crystal & space group & method & remark & result & observed \\
\hline
Ti4N3 & Pm-3m & DFT-r2SCAN & - & largest atomic moment 0.24 μB; magnetisation 0.19 T; size of the spin polarisation at Fermi level 19 %; lead of parallel spins over the best other order 6 meV per magnetic atom & - \\
Mn5Ni8Sn3 & Pm-3m & DFT-r2SCAN & - & largest atomic moment 3.96 μB; magnetisation 1.26 T; size of the spin polarisation at Fermi level 43 %; lead of parallel spins over the best other order 40 meV per magnetic atom & - \\
Mg2MoO4 & P4122 & r2SCAN+U & - & largest atomic moment 1.08 μB; magnetisation 0.00 T; lead of parallel spins over the best other order -44 meV per magnetic atom & - \\
LiCrTiO4 & Imma & r2SCAN+U & - & largest atomic moment 2.40 μB; magnetisation 0.00 T; lead of parallel spins over the best other order -22 meV per magnetic atom & - \\
L12 FePt3 & - & DFT-r2SCAN & - & largest atomic moment 3.61 μB; magnetisation 0.00 T; size of the spin polarisation at Fermi level 0.00 %; lead of parallel spins over the best other order -36 meV per magnetic atom & ordered moment 3.3 μB (for Fe); FePt3 (disordered fcc, Fm-3m): saturation moment per atom 1 μB (disordered by cold working, low temperature) \\
LaCu3Cr4O12 & Im-3 & DFT-r2SCAN & - & largest atomic moment 2.11 μB; magnetisation 0.00 T; lead of parallel spins over the best other order -158 meV per magnetic atom & ordered moment 1.6 μB (for Cr, 5 K, neutron powder diffraction) \\
Mn2Co5SiB2 & P4/mbm & DFT-r2SCAN & - & largest atomic moment 3.39 μB; magnetisation 1.14 T; size of the spin polarisation at Fermi level 26 %; lead of parallel spins over the best other order 50 meV per magnetic atom & - \\
cubic perovskite SrMnO3 & - & r2SCAN+U & - & largest atomic moment 2.51 μB; magnetisation 0.00 T; lead of parallel spins over the best other order -75 meV per magnetic atom & ordered moment 2.6 μB (cubic, for Mn, 77 K) \\
SrLaFeSnO6 & Pc & r2SCAN+U & - & largest atomic moment 4.01 μB; magnetisation 0.00 T; lead of parallel spins over the best other order -25 meV per magnetic atom & - \\
K2Mn3S4 & P2/c & DFT-r2SCAN & - & largest atomic moment 4.08 μB; magnetisation 0.00 T; lead of parallel spins over the best other order -310 meV per magnetic atom & - \\
Ca5Ag2Bi & I4/mcm & DFT-r2SCAN & - & largest atomic moment 0.03 μB; magnetisation 0.02 T; size of the spin polarisation at Fermi level 23 % & - \\
Fe5Ge2B & I4/mcm & DFT-r2SCAN & the magnetic order is undecided & largest atomic moment 2.40 μB; magnetisation 1.43 T; size of the spin polarisation at Fermi level 45 %; lead of parallel spins over the best other order 1 meV per magnetic atom & - \\
CuMg2V2O8 & P21/c & r2SCAN+U & the magnetic order is undecided & largest atomic moment 0.71 μB; magnetisation 0.08 T; lead of parallel spins over the best other order 0.0 meV per magnetic atom & - \\
CuMn2O6 & P-31m & r2SCAN+U & - & largest atomic moment 2.52 μB; magnetisation 0.41 T; size of the spin polarisation at Fermi level 100 %; lead of parallel spins over the best other order -67 meV per magnetic atom & - \\
U3P2S & P-3m1 & DFT-r2SCAN & - & largest atomic moment 2.32 μB; magnetisation 0.69 T; size of the spin polarisation at Fermi level 10 %; lead of parallel spins over the best other order 34 meV per magnetic atom & - \\
Na2ReBr6 & P21/c & r2SCAN+rVV10 & - & largest atomic moment 1.98 μB; magnetisation 0.00 T; lead of parallel spins over the best other order -12 meV per magnetic atom & - \\